crystal & symmetry & system & method & remark & magnetic moment [μB per atom] & observed \\
\hline
manganese metagermanate ilmenite & - & at 10 GPa & DFT (r2SCAN) & - & 0.0 & - \\
awaruite (Ni₃Fe) & - & - & DFT (r2SCAN) & - & 1.3 & saturation moment per atom = 1.22 μB (single crystal, 300 K, atomically ordered, volume magnetization) \\
VInO₃ & R3c & -1.2% uniaxial strain along [0001] & DFT (PBEsol) & - & 0.4 & - \\
FeBi₂ScO₆ & R3 & +1.5% biaxial strain in the (0001) plane & DFT (PBEsol) & not the ground state & 0.5 & - \\
TiTaO4 & Cmmm & - & DFT (LDA) & - & 0.0 & - \\
MnCdS₂ & P3m1 & - & r2SCAN+rVV10 & not the ground state & 1.2 & - \\
VSnTe4 & P3m1 & - & DFT (r2SCAN) & - & 0.3 & - \\
rock salt terbium nitride & - & +1.6% uniaxial strain along [111], other dimensions held & DFT (PBEsol) & - & 3.0 & unstrained TbN (Fm-3m): saturation moment per atom = 4.25 μB (low-temperature saturation moment) \\
TiKSe₂ & R3m & - & DFT (PBE) & - & 0.2 & - \\
Ni₂Pt & C2/m & - & DFT (LDA) & - & 0.6 & - \\
PdCoFe₂ & P4/mmm & - & PW91 & - & 2.0 & - \\
PdPt₃Co₂Si₃ & Amm2 & +2.25% uniaxial strain along [100] & DFT (PBEsol) & - & 0.2 & - \\
CoCdF₄ & Cmmm & spins alternating (110) planes & rSCAN & - & 0.0 & - \\
α′-FeCo & - & - & DFT (PBE) & - & 2.3 & saturation moment per atom = 2.5 μB (ordered CsCl type, 298 K, atomically ordered, approximate value) \\
MnAlSr₂O₅F & Pmmm & - & HSEsol & not the ground state & 0.3 & - \\
NiFeB & Fmmm & +3% uniaxial strain along [001] & LDA (VWN) & - & 0.5 & - \\
AlCr₄N₃ & P6₃/mmc & - & DFT (PBE) & - & 0.8 & - \\
CuIr3Ni2 & P3m1 & - & DFT (PBEsol) & - & 0.2 & - \\
ordered Hf₀.₅Ti₀.₅N & P6̄m2 & -3% biaxial strain in the (10-10) plane & DFT (PBEsol) & - & 0.1 & - \\
NiRh₄Fe₅ & P4/m & - & DFT (PBE) & - & 2.0 & - \\
CoSc₅Sb₃ & P6₃/mcm & - & DFT (LDA) & - & 0.0 & - \\
CrCuSr₂O₄ & P4/mmm & - & DFT (PBEsol) & not the ground state & 0.5 & - \\
NbCrS₄ & Cmmm & -0.75% biaxial strain in the (001) plane & DFT (PBEsol) & - & 0.4 & - \\
FeNi & R3̄m & +2% uniaxial strain along [11-20] & DFT (PBE) & - & 1.5 & unstrained Fe0.5Ni0.5 (alloy, Fm-3m): saturation moment per atom = 1.56 μB (single crystal, 300 K, disordered, volume magnetization) \\
orthorhombic PVO₄ & Cmcm & -2.4% uniaxial strain along [100] & DFT (PBE) & not the ground state & 0.3 & - \\
ordered FeSn₀.₂₅Ge₁.₇₅ & Amm2 & -2% biaxial strain in the (100) plane & DFT (PBE) & - & 0.3 & - \\
Nb₂Ni₂BaO₉ & Cmc2₁ & - & DFT (r2SCAN) & - & 0.2 & - \\
CoAl (cobalt aluminide) & R3̄m & +1% biaxial strain in the (0001) plane, other dimensions held & r2SCAN+rVV10 & - & 0.8 & - \\
CuNiMn₂Sb₂ & R3m & +1.6% uniaxial strain along [0001] & DFT (r2SCAN) & - & 1.5 & - \\
Ga₄Mn & Im3̄m & +3% uniaxial strain along [111] & rSCAN & - & 0.0 & - \\
VScSe₂Te₂ & P6̄m2 & - & LAK & - & 0.2 & - \\
NiWO₄ (nickel tungstate) & P2/c & +1.5% uniaxial strain along [001], other dimensions held & DFT (PBEsol) & - & 0.3 & - \\